DFT results

Crystal & Symmetry & System & Functional & Remark & Result & expt. \\
\hline
orthorhombic SRO (SrRuO$_{3}$) & Imma, orthorhombic & - & DFT (PBEsol) & - & volume per atom 12 Å³ per atom & SrRuO3 (Pnma): volume = 12.08 Å³/atom (diffraction) \\
tetragonal Br$_{2}$IRbSn & P4/mmm, tetragonal & - & PET-OMAD-S (machine-learned potential) & - & lowest optical phonon frequency at Γ (imaginary shown as negative) -43.77 cm-1 & - \\
trigonal ordered ZnS$_{0.5}$Se$_{0.5}$ & P3m1, trigonal & ε$_{biax}$ = +1.2% in the (0001) plane & DFT (LDA) & - & volume per atom 21 Å³ per atom & - \\
rhombohedral N$_{5}$NbTi$_{4}$ & R-3m, rhombohedral & - & PET-OMAD-S (machine-learned potential) & - & formation enthalpy -1.8 eV atom⁻¹ & - \\
ScInN2 & R-3m & +3% uniaxial strain along [0001], other dimensions held & DFT (r2SCAN) & - & m$_{h}$* (harmonic average over directions) 0.438 m_e; E$_{strained}$ − E$_{unstrained}$ 12.45 meV per atom; σ (uniaxial, tension positive) 10.94 GPa & - \\
monoclinic Ge$_{4}$Ni$_{3}$Pt & Pm, monoclinic & ε$_{biax}$ = +4.5% in the (001) plane & PET-OMat-S (machine-learned potential) & - & E$_{strained}$ − E$_{unstrained}$ 28.46 meV per atom; average in-plane normal stress (+ tensile, − compressive) 6.551 GPa & - \\
TiCrCSi & R3m & -4.5% uniaxial strain along [0001] & DFT (LDA) & - & DOS within ~0.2 eV of E$_{F}$ 0.769 states/eV per atom; ⟨v$_{F}$⟩ 2.246 10⁵ m/s & - \\
ZrRuN2 & R-3m & +1.5% uniaxial strain along [11-20] & SevenNet-0+D3(BJ) (machine-learned potential) & without LO-TO splitting & highest Γ-point phonon frequency 384 cm-1 & - \\
In3V3N8 & Pm & - & DFT (PBE) & - & minimum first-shell distance around N 1.711 angstrom; maximum first-shell bond length around nitrogen 2.275 angstrom & - \\
Cu3Au-type Ag$_{3}$Au & - & at the lattice parameters of MgAg$_{3}$ & DFT (PBE) & - & nearest-neighbor distance averaged over all atoms 2.942 angstrom; mean bond length between the Au site and its 12 nearest neighbours 2.942 angstrom & - \\
Zn2STe & P3m1 & at 1 GPa & Stillinger-Weber (force field) & - & lowest optical phonon frequency at Γ (imaginary shown as negative) 84.87 cm-1 & - \\
Cu2InGaO4 & P2/m & -1% uniaxial strain along [100] & DFT (LDA) & - & E$_{strained}$ − E$_{unstrained}$ 0.726 meV per atom; σ (uniaxial, tension positive) -1.771 GPa & - \\